Calculated properties

- AuV (P4/mmm, #123): r²SCAN (remark: not the ground state; doubtful) volume 15.2 Å³/atom
- CH4N2Se (Pmc21): GW (G0W0@HSE06) calculated band gap 5.70 eV
- CsAu (Pm-3m), at 2 GPa: PBE0@PBE calculated band gap 1.47 eV; vs experimental value: CsAu (Pm-3m) at ambient pressure: band gap = 2.5 eV
- Ga2Rh2ZrHfMg2 (Fmm2, #42): r2SCAN+rVV10 density of states within about 0.4 eV of the Fermi level 0.443 states/eV per atom
- Zn2Pt3Hf (P4/mmm, #123): PBEsol density 16.47 g/cm³, mean distance to the nearest neighbour 2.680 Å, lattice constant a 2.934 Å, lattice constant c 10.47 Å, mean distance from the Hf site to its 12 nearest neighbours 2.868 Å
- CuIrWNb (Pmm2, #25): HSE06 (remark: doubtful: it includes the strain energy of another functional's geometry) energy of formation -0.10 eV/atom
- VAu4 (I4/m), spins parallel: PBEsol density of states within about 0.4 eV of the Fermi level 0.809 states/eV per atom, spin polarisation near the Fermi level 66.88 %, largest spin moment on one atom 1.600 μB; vs experimental value: VAu4 (I4/m): ordered moment = 1 μB (for V, pulsed-field magnetization)
- Cs6TeSO8F2 (F-43m, #216), +3% biaxial strain in the (111) plane, other dimensions held: HSE06 mean distance to the nearest neighbour 2.280 Å, shortest distance from S to its first shell of neighbours 1.479 Å, longest distance from S to its first shell of neighbours 1.480 Å
- Be2Zn3S5 (R3m), at 2.5 GPa: r²SCAN volume 17.0 Å³/atom
- Ag3ZnCd6Sr (Amm2, #38), at 6 GPa: PET-OMAD-S (machine-learned potential) volume 19.7 Å³/atom
- AuGeSb (F-43m, #216), +2% uniaxial strain along [110]: r2SCAN-L reflectance at 589 nm 69.02 %, refractive index at 589 nm 2.759, extinction coefficient at 589 nm 4.636, refractive index at 193 nm 0.743, extinction coefficient at 193 nm 2.218
- NiHfSiAs (P4/nmm, #129): PBEsol energy of formation -0.71 eV/atom
- BiGd4SbN4 (P4/mmm, #123): r²SCAN elastic constant C13 33.76 GPa, elastic constant C33 41.69 GPa, elastic constant C44 12.76 GPa, largest spin moment on one atom 6.864 μB, Poisson's ratio (Hill average) 0.314, longitudinal speed of sound in a polycrystal 2.979 km/s
- In4PAsSb2 (C2, #5): r²SCAN energy of formation -0.28 eV/atom
- Ba3GeO (Pnma): M06 calculated band gap 1.20 eV; vs experimental value: band gap = 0.58 eV (orthorhombic inverse perovskite, ceramic, 300 K, diffuse reflectance)
- FeB2 (P6/mmm): WC calculated band gap 0.00 eV
- Ca2MnI6 (R-3): LDA (remark: doubtful) mean electron mass 2.62 m_e
- C8H7NO2 (P21, #4): r2SCAN+D3(BJ) (remark: doubtful: two programs disagree under rVV10) lattice constant a 4.198 Å
- Pb4Sb6S13 (P1), at 1 GPa: r2SCAN+rVV10 mean electron mass 0.33 m_e
- Ga2CuInTe4 (I-42m, #121): PET-OMat-S (machine-learned potential) lowest optical phonon at the zone centre (negative if imaginary) -65.68 cm⁻¹
- rock-salt InP, +2.4% uniaxial strain along [110]: HSE06 volume 20.7 Å³/atom; vs experimental value: unstrained InP (F-43m): volume = 25.27 Å³/atom (diffraction)
- CBr2Te4 (Pna21, #33): LDA mean electron mass 0.41 m_e
- HfN (P63/mmc), -1.5% uniaxial strain along [0001]: r2SCAN+rVV10 density of states within about 0.2 eV of the Fermi level 0.234 states/eV per atom, energy relative to the unstrained cell 4.471 meV/atom, uniaxial stress, positive in tension -8.563 GPa
- Ca2ScAgS4 (P2/m), +2.4% uniaxial strain along [100], other dimensions held: HSE06 (remark: doubtful) mean electron mass 0.57 m_e